## RuNi in P4/mmm, +1.5% shear strain between [001] and [100]
WC+SOC results
DOS within ~0.2 eV of EF: 1.388 states/eV per atom
average vF: 3.590 10⁵ m/s

## monoclinic WMoTe4 in P21/m, +0.8% (001) biaxial strain
PBEsol results
DOS within ~0.4 eV of EF: 0.343 states/eV per atom

## hexagonal WS2 in P63/mmc, +1.2% (0001) biaxial strain
PET-MAD-S 1.6+D3(BJ) (machine-learned potential) results
volume per atom: 18 Å³/atom
experiment: unstrained WS2 (P63/mmc): volume 17.68 Å³/atom (diffraction)

## WTe2, atomically thin sheet
HSEsol results
EA: 3.3 eV